Simulation summary

Within r²SCAN, BaGe7P12 (R-3) is found to have a volume of 21.8 Å³ per atom. MnFe5Ga6 (Immm) was studied in r²SCAN (remark: not the ground state; doubtful), where its volume equals 13.2 Å³ per atom. silver bismuth ditelluride (AgBiTe2) (R3m, No. 160) was studied in GGA-PBEsol, where its volume equals 35.8 Å³ per atom. Experiment gives AgBiTe2 (P-3m1) a volume of 29.89 Å³/atom (diffraction). Ca2AgBiTe4 (P2/m, No. 10) was studied in r²SCAN, where its volume equals 31.6 Å³ per atom.